With EAM (force field), we obtain for tetragonal Fe3PtNi4 (space group #123) (+1% axial strain in the [001] direction) a strain energy of 0.298 meV atom⁻¹ and a uniaxial stress (tension positive) of 0.873 GPa.
With PBE, we obtain for rhombohedral NaLiSb2F12 (space group #166) (-0.8% (10-10) biaxial strain) a lattice parameter a of 5.781 angstrom, a cell parameter along the c axis of 28.73 angstrom, a calculated density of 3.030 g/cm^3, a mean nearest-neighbour distance of 1.948 angstrom, a shortest Na–neighbor distance in the first coordination shell of 2.280 angstrom and a distance from sodium to the furthest atom in its first coordination sphere of 2.285 angstrom.
Calculations on cubic Sr2MgReO6 (space group #225) with PBE yield a mean atomic volume of 13 Å³/atom. In the lab, Sr2MgReO6 (I4/mmm) shows a volume of 12.30 Å³/atom (diffraction).
Calculations on Sc2LuAlO6 (space group R3) with PBE yield a ΔEf of -3.4 eV atom⁻¹.
With HSE06@PBE, we obtain for hexagonal MgCd2Se3 (space group #186) a computed smallest direct gap of 1.790 eV.
Calculations on hexagonal GdFeNi3B (space group #191) with PBE+U yield a lattice parameter a of 5.035 angstrom and a cell parameter along the c axis of 6.984 angstrom.
With rev-vdW-DF2, we obtain for CaSn2O3 (space group P4/nmm) (on the lattice of PbSn2O3) an average DOS within approximately ±0.4 eV of the Fermi level of 0.176 states/eV per atom.
Calculations on tetragonal SrCaSn2O6 (space group #123) with r2SCAN yield a mean atomic volume of 13 Å³/atom.
Calculations on tetragonal Ba2HfZrO6 (space group #123) with AM05 yield a computed smallest direct gap of 3.399 eV.
Calculations on 14H-SiC (space group P3m1) with WC yield a computed smallest direct gap of 2.864 eV. Measurements on SiC (3C, F-43m) find a smallest direct gap of 6.0 eV (298 K).
Calculations on tetragonal RuNiAl2 (space group #123) (+1.6% axial strain in the [001] direction) with PW91 yield an average DOS within approximately ±0.2 eV of the Fermi level of 0.371 states/eV per atom, a ⟨vF⟩ of 5.140 10⁵ m/s, a strain energy of 2.592 meV atom⁻¹ and a uniaxial stress (tension positive) of 3.738 GPa.
Calculations on rhombohedral Cr2AlSbSe6 (space group #146) with PBE (remark: doubtful: it includes the strain energy of another functional's geometry) yield a ΔEf of -0.5 eV atom⁻¹.
With vdW-DF-C09, we obtain for HfZrO3S (space group Pmm2) (remark: doubtful) an average electron effective mass of 0.58 m_e.
Calculations on trigonal ordered Sc0.5Al0.5N (space group #156) (under 16 GPa) with GW (G0W0@PBEsol) yield a computed band gap of 3.2 eV.
Calculations on rhombohedral Be2Zn3S4Se (space group #160) with r2SCAN yield a static dielectric constant ε0 of 8.
Calculations on cubic KNaVF6 (space group #216) (-2% (001) biaxial strain) with PBEsol yield a calculated density of 2.795 g/cm^3, a mean nearest-neighbour distance of 1.997 angstrom, a shortest Na–neighbor distance in the first coordination shell of 2.188 angstrom, a distance from sodium to the furthest atom in its first coordination sphere of 2.293 angstrom and a relative change in the (001) interplanar spacing of 0.962 %.
Calculations on Zr2TiNiSi4 (space group Pm) (-3% uniaxial strain along [010]) with WC yield an average DOS within approximately ±0.2 eV of the Fermi level of 0.536 states/eV per atom.
Calculations on cubic GaB3P4 (space group #215) with PBE+D3(BJ) yield a shear modulus (VRH average) of 110.5 GPa, a VRH-averaged elastic modulus E of 262.0 GPa, a single-crystal elastic constant C11 of 258.1 GPa, a single-crystal elastic constant C12 of 79.46 GPa and a single-crystal elastic constant C44 of 127.3 GPa.
Calculations on Cd4HgTe5 (space group P3m1) with PET-MAD-S 1.6 (machine-learned potential) yield a shear modulus (VRH average) of 13.43 GPa, a VRH-averaged elastic modulus E of 36.08 GPa, a single-crystal elastic constant C11 of 57.60 GPa, a single-crystal elastic constant C12 of 31.27 GPa, a single-crystal elastic constant C13 of 25.08 GPa and a single-crystal elastic constant C33 of 66.47 GPa.
With GFN1-xTB (tight binding), we obtain for trigonal InAl2As3 (space group #156) a mean atomic volume of 23 Å³/atom.
With LDA, we obtain for trigonal Hf5NbCN5 (space group #156) (under 16 GPa) an average DOS within approximately ±0.4 eV of the Fermi level of 0.283 states/eV per atom.
Calculations on trigonal SnTi3O8 (space group #156) with SevenNet-l3i5 (machine-learned potential) yield a ΔEf of -2.6 eV atom⁻¹.
With r2SCAN, we obtain for trigonal Pb4SSeTe2 (space group #156) a mh* (harmonic average over directions) of 0.692 m_e.
With PBE, we obtain for monoclinic ordered W0.5Mo0.5Si2 (space group #12) (-3% (001) biaxial strain) a computed band gap of 0.0 eV.